DFT results

At the HSE06 level, the I_Te defect in orthorhombic Se2 Te1 Y2 [Immm] (1-in-7 replacement) shows a calculated widest gap near the Fermi level of 2.158 eV and a calculated gap between filled and empty levels of 0.000 eV. At the B3LYP level, monoclinic Cd3 S4 Zn1 [Pm] shows a calculated widest gap near the Fermi level of 2.410 eV and a calculated gap between filled and empty levels of 2.410 eV. According to HSE06, the As_Se defect (site 2 of 3) in monoclinic S2 Se3 Zn5 [Cm] (1-in-9 replacement) has a calculated widest gap near the Fermi level of 2.092 eV and a calculated gap between filled and empty levels of 0.000 eV. Experimentally, ZnS0.4Se0.6 (alloy, F-43m) has a band gap of 2.83 eV (film, optical transmittance). At the HSE06 level, the Sr_Cd defect in chalcopyrite CdSiAs₂ [I4̄2d] (1-in-8 replacement) shows a calculated widest gap near the Fermi level of 1.377 eV and a calculated gap between filled and empty levels of 1.377 eV. In the lab, undoped CdSiAs2 (I-42d) shows a band gap of 1.6 eV. At the HSE06 level, the Re_Ta defect in rhombohedral Ba2 La1 O6 Ta1 [R3̄] (1-in-4 replacement) shows a calculated widest gap near the Fermi level of 1.798 eV, a net spin moment of the cell of 2 μB and a largest spin moment on one atom of 1.569 μB. At the HSE06 level, the Sb_Te defect in a sheet of I6 Li2 Te1 (1-in-7 replacement) shows a calculated widest gap near the Fermi level of 1.881 eV, a calculated gap between filled and empty levels of 0.601 eV, a net spin moment of the cell of 1 μB and a largest spin moment on one atom of 0.146 μB. According to LC-ωPBE, MgAl₂O₄ spinel has a calculated widest gap near the Fermi level of 12.88 eV and a calculated gap between filled and empty levels of 12.88 eV. According to HSE12s, Hg substituting for Cd in CdSiPAs [Cc] (1 in 8) has a calculated widest gap near the Fermi level of 1.785 eV and a calculated gap between filled and empty levels of 1.785 eV. At the HSE06 level, the neutral As_P defect in rhombohedral As5 In6 P1 [R3] (48-atom supercell) shows a calculated widest gap near the Fermi level of 0.631 eV and a calculated gap between filled and empty levels of 0.631 eV. According to HSE06, S substituting for O (next to 1 Ga and 2 Ge) in α-Ga4GeO8 [C2/m] (1 in 24) has a calculated widest gap near the Fermi level of 3.777 eV and a calculated gap between filled and empty levels of 3.777 eV. At the PBEsol level, the Al_Zn defect (site 1 of 8) in trigonal S1 Te1 Zn2 [P3m1] (1-in-24 replacement) shows a calculated widest gap near the Fermi level of 0.260 eV and a calculated gap between filled and empty levels of 0.000 eV. Experiment gives undoped ZnS0.5Te0.5 (alloy) a band gap of 2.36 eV. According to PBEsol, the neutral Inᵢ defect in triclinic Ga1 In1 Se3 Te1 Zn1 [P1] (35-atom supercell) has a calculated widest gap near the Fermi level of 0.597 eV and a calculated gap between filled and empty levels of 0.000 eV.